Calculated properties

LaZnSi(11-20) (No. 187) (23.0 Å thick film) was studied in PET-OMAD-S (machine-learned potential), where its surface energy equals 1.08 J m⁻².
Ra2SrPtO6 (No. 225) was studied in DFT-PBEsol, where its Poisson's ratio (Hill) equals 0.322, its longitudinal sound speed in the polycrystalline material equals 4.424 km s⁻¹, its S-wave velocity of the polycrystalline material equals 2.267 km s⁻¹ and its θD from the mean sound velocity equals 301.1 K.
Within DFT (r2SCAN), AcCuTeO6(11-20) (No. 149) (7.8 Å thick film) (remark: doubtful: the gap is so narrow that the bands may be crossed or inverted) is found to have a calculated band-gap energy of 0.03 eV.
Ba2ScO4(1 0 0) (No. 139) (4.1 Å thick film) was studied in HSE03, where its calculated band-gap energy equals 0.00 eV.
IrCo2Ni (No. 123) was studied in DFT (r2SCAN), where its lattice parameter along the a axis equals 3.593 angstrom and its cell length c equals 3.672 angstrom.
Ag3Al(11-20) (No. 187) (8.7 Å thick film) was studied in r2SCAN+SOC (remark: doubtful), where its vacuum work function equals 4.28 eV.
BiSbP2S2 (No. 1) was studied in vdW-DF-cx (remark: doubtful: it includes the strain energy of another functional's geometry), where its mixing energy relative to SbPS and BiPS in the P1 structure equals 10.26 meV per atom.
Within DFT (r2SCAN), S incorporated on the P sublattice in Be2GeSiP4 (No. 82) (substituted fraction x = 1/16) is found to have a substitution energy E_sub of 0.46 eV.
Within DFT (r2SCAN), Sr2Bi2O2S3(0 1 0) (No. 12) (7.9 Å thick film) is found to have a surface energy of 0.59 J m⁻².
Within rVV10, GeBi2Te4 (R-3m) is found to have a calculated width of the largest electronic gap close to EF of 0.501 eV and a calculated energy gap between occupied and unoccupied states of 0.501 eV. As measured, it has a band gap of 0.2 eV.
Within DFT (r2SCAN), TiNbCN (No. 12) is found to have a lattice parameter along the a axis of 9.785 angstrom, a b-axis lattice constant of 4.358 angstrom, a cell length c of 8.759 angstrom, a density of 6.633 g/cc, an average nearest-neighbor distance of 2.133 angstrom and a lattice angle β of the conventional cell of 116.6 °.
Within hybrid DFT (HSE06), Ti3Zn2Ga (No. 65) is found to have a density of states within about 0.2 eV of the Fermi energy of 0.655 states/eV per atom.
Within hybrid DFT (HSE06), a neutral F-site vacancy in tantalum dioxyfluoride (No. 74) (supercell of 32 atoms) is found to have a calculated width of the largest electronic gap close to EF of 3.850 eV and a calculated energy gap between occupied and unoccupied states of 0.000 eV. Measurements on undoped TaO2F (Pm-3m) find an optical gap of 4.1 eV (powder, diffuse reflectance).
The (11-20) surface plane of potassium dichloroiodate(I) (No. 194) (5.0 Å thick film) was studied in DFT (r2SCAN), where its average nearest-neighbor distance equals 2.692 angstrom, its slab thickness d between the centres of the outermost atoms equals 2.879 angstrom and its minimum interatomic distance equals 2.570 angstrom.
Within DFT (r2SCAN), In incorporated on the Mg sublattice (next to 2 Au, 8 Mg and 2 Pd) in Mg8PdAu2 (No. 71) (substituted fraction x = 1/32) is found to have a lattice parameter along the a axis of 4.494 angstrom, a b-axis lattice constant of 7.493 angstrom, a cell length c of 12.48 angstrom, a ⟨dNN⟩ (dopant site, 12-fold coordination) of 3.010 angstrom and a change in average atomic volume of 0.256 %.
A neutral In vacancy in Mg5Rh4In (P4/mmm) (40-atom cell) was studied in DFT-PBEsol, where its density of states within about 0.4 eV of the Fermi energy equals 0.597 states/eV per atom.